Calculated properties

We ran AM05 on AgCu7O4 (C2/m, no. 12) and found that its theoretical smallest direct gap is 0.483 eV. When H4Pb (C2/c, no. 15) is calculated with DFT-LDA, the theoretical smallest direct gap is 3.487 eV. We ran HSE06 hybrid DFT on GeLiNaO6Te (R3, no. 146) (+1% biaxial strain parallel to (0001)) and found that its theoretical smallest direct gap is 5.207 eV, its hole mass (harmonic mean over directions) is 4.580 m_e, its energy relative to the unstrained cell is 2.335 meV/atom and its mean in-plane stress, positive in tension is 3.428 GPa. We ran DFT-LDA on alpha-CsReO4 (I41/amd) (at 6 GPa) and found that its theoretical smallest direct gap is 4.292 eV. When Ag3As2Na3 (R-3m, no. 166) is calculated with r2SCAN meta-GGA, the theoretical smallest direct gap is 0.778 eV. When C4H3BrN2 (P21/c, no. 14) is calculated with rVV10, the theoretical smallest direct gap is 3.163 eV. When S4Sc2Sn (Cmcm, no. 63) is calculated with HSE06 hybrid DFT, the theoretical smallest direct gap is 1.839 eV. We ran GW (G₀W₀@HSE06) on PbSe4Zn2 (I-4, no. 82) and found that its theoretical smallest direct gap is 1.079 eV. When PdS4Sn (P2/m, no. 10) is calculated with HSE06+D3(BJ) (remark: doubtful), the theoretical smallest direct gap is 1.016 eV. We ran r2SCAN meta-GGA on Rb2Sb2Si (Ibam, no. 72) (-0.5% biaxial strain parallel to (010)) and found that its theoretical smallest direct gap is 1.035 eV. When GePdS (Pca21, no. 29) (-0.75% biaxial strain parallel to (010)) is calculated with GGA-PBEsol, the theoretical smallest direct gap is 0.744 eV. When UBi2O6 (P-3m1) is calculated with DSH, the theoretical smallest direct gap is 3.719 eV. We ran HSE06+D3 on O3S (Cmcm, no. 63) and found that its theoretical smallest direct gap is 5.487 eV. When CF5NS2 (P-1, no. 2) (+1% biaxial strain parallel to (100)) is calculated with r2SCAN+D3(BJ), the theoretical smallest direct gap is 3.583 eV. We ran evGW0@r2SCAN on AlIn5N7Y (R3m, no. 160) (-1% biaxial strain parallel to (0001)) and found that its theoretical smallest direct gap is 1.408 eV. We ran HSE06+D3 on CS2 (Pnma, no. 62) and found that its theoretical smallest direct gap is 4.337 eV. We ran GGA-PBEsol on Br6CaTi (R-3, no. 148) and found that its theoretical smallest direct gap is 1.373 eV. We ran HSE06 hybrid DFT on CdO3Si (R-3, no. 148) and found that its theoretical smallest direct gap is 4.286 eV. In experiments on CdO3Si (P21/c), the band gap is 5.1 eV (powder, 10 K, synchrotron UV-VUV luminescence excitation edge). We ran r2SCAN+D3(BJ) on C10Br8N2 (P21/c) (at 1 GPa) and found that its theoretical smallest direct gap is 2.553 eV. We ran HSE06 hybrid DFT on NaIn2Cl3 (Immm) and found that its theoretical smallest direct gap is 2.412 eV. We ran DFT-LDA on CdH12O9Te (R3, no. 146) and found that its theoretical smallest direct gap is 4.345 eV. We ran r2SCAN meta-GGA on B-type O3Y2 (at p = 20 GPa) and found that its theoretical smallest direct gap is 4.981 eV. Experiment gives O3Y2 (cubic, Ia-3) at ambient pressure a band gap of 5.6 eV. When Be3Se4Te2Zn3 (P3m1, no. 156) is calculated with r2SCAN meta-GGA, the theoretical smallest direct gap is 1.596 eV. When Zr2N2Te (Immm) is calculated with HSE06 hybrid DFT, the theoretical smallest direct gap is 1.325 eV and the median energy of the optical transitions is 5.311 eV. When C16H22Br6F2P2Sn (P-1) is calculated with optB86b-vdW, the theoretical smallest direct gap is 1.603 eV. We ran r2SCAN+rVV10+SOC on InS2Sc (P63/mmc, no. 194) and found that its theoretical smallest direct gap is 1.556 eV. When NaB6C (Amm2) (+3% biaxial strain in the (001) plane, other dimensions held) is calculated with DD-r2SCANH, the theoretical smallest direct gap is 2.529 eV. We ran B3LYP on NaTlZn2P2 (P-3m1) and found that its theoretical smallest direct gap is 2.510 eV. When N2Pt (Pa-3, no. 205) (-1.5% biaxial strain parallel to (111)) is calculated with HSE06 hybrid DFT, the theoretical smallest direct gap is 2.889 eV, the hole mass (harmonic mean over directions) is 0.292 m_e, the energy relative to the unstrained cell is 8.059 meV/atom and the mean in-plane stress, positive in tension is -9.591 GPa. When Cu2Lu2PbSrTe6 (Amm2, no. 38) is calculated with HISS, the theoretical smallest direct gap is 1.941 eV. When C10HgMn2O10 (P-1, no. 2) is calculated with RS-DDH, the theoretical smallest direct gap is 5.039 eV. When C9H7P3 (P-1, no. 2) (+2% biaxial strain parallel to (001)) is calculated with HSE06+D3, the theoretical smallest direct gap is 1.936 eV, the energy relative to the unstrained cell is -0.235 meV/atom and the mean in-plane stress, positive in tension is 0.204 GPa.